Computed values

MACE-MPA-0 (machine-learned potential) predicts that Fe2InSi (P4/mmm) has a mean atomic volume of 13.6 A^3/atom.
DFT (r2SCAN) gives Sr3Hg2P4 (C2/m) a mean atomic volume of 24.9 A^3/atom.
Tersoff (force field) predicts that SiGe4 (R-3m) has a mean atomic volume of 22.1 A^3/atom.
DFT (r2SCAN) gives HfNi3Si4 (Pm) a mean atomic volume of 13.6 A^3/atom.
hybrid DFT (HSE06) predicts that NaSc2AsO6 (R3) has a mean atomic volume of 11.3 A^3/atom.
DFT (r2SCAN) gives CuGaSi2O6 (R3) (biaxially strained by -2% in the (0001) plane) a mean atomic volume of 8.7 A^3/atom.
DFT (r2SCAN) gives PdAu6In2 (C2/m) a mean atomic volume of 17.9 A^3/atom.
CHGNet 0.3.0 (machine-learned potential) predicts that Zr5WZn2 (I4/mmm) (biaxially strained by -3% in the (110) plane) has a mean atomic volume of 19.8 A^3/atom.
r2SCAN0+SOC gives MgBi2O4 (C2/m) (external pressure of 1.5 GPa) a mean atomic volume of 14.0 A^3/atom.
As measured, unstrained NbS (P-6m2) has a volume of 15.55 Å³/atom (diffraction). DFT-PBEsol predicts that niobium monosulfide (NbS) (P-6m2) (biaxially strained by -1% in the (10-10) plane) has a mean atomic volume of 15.0 A^3/atom.
hybrid DFT (HSE06) gives Ag4Cl2IBr (Fmm2) a mean atomic volume of 30.6 A^3/atom.
DFT (r2SCAN) predicts that Hg4ZnSe2Te3 (R3m) has a mean atomic volume of 31.7 A^3/atom.
hybrid DFT (HSE06) gives MgZn3S2Se2 (R3m) a mean atomic volume of 22.2 A^3/atom.
DFT-PBEsol predicts that B4NP2As (P3m1) (external pressure of 10 GPa) has a mean atomic volume of 10.2 A^3/atom.
DFT-PBEsol predicts that MgLaAu2Zn2 (C2/m) (remark: doubtful: it relaxed to a cell whose proportions differ from the given one's by over 8%) has a mean atomic volume of 19.9 A^3/atom.
DFT-PBEsol gives La2PdZnSb2O2 (P-4m2) a mean atomic volume of 20.5 A^3/atom.
SevenNet-l3i5 (machine-learned potential) predicts that cubic CaVO3 (Pm-3m) has a mean atomic volume of 11.4 A^3/atom.
r2SCAN+D3(BJ) gives WMo2S2Te4 (P3m1) (+1% [11-20] uniaxial strain) a mean atomic volume of 23.4 A^3/atom.
PET-OMat-S (machine-learned potential) predicts that Ga6AsP5 (C222) has a mean atomic volume of 21.3 A^3/atom.
DFT-PBEsol gives Ge5Si4C (Imm2) (external pressure of 5 GPa) a mean atomic volume of 18.2 A^3/atom.
DFT-PBEsol predicts that Zn4SSe2Te (Pmm2) (external pressure of 4 GPa) has a mean atomic volume of 21.6 A^3/atom.
r2SCAN+D3(BJ) predicts that scandium dioxide (ScO2) (C2/m) (biaxially strained by -1.2% in the (001) plane) has a mean atomic volume of 10.3 A^3/atom.
DFT (r2SCAN) predicts that Cu2In2S3Te (C2) (external pressure of 1 GPa) has a mean atomic volume of 22.9 A^3/atom.
DFT (r2SCAN) gives BaSr3Mg4Bi4S2 (Amm2) a mean atomic volume of 30.0 A^3/atom.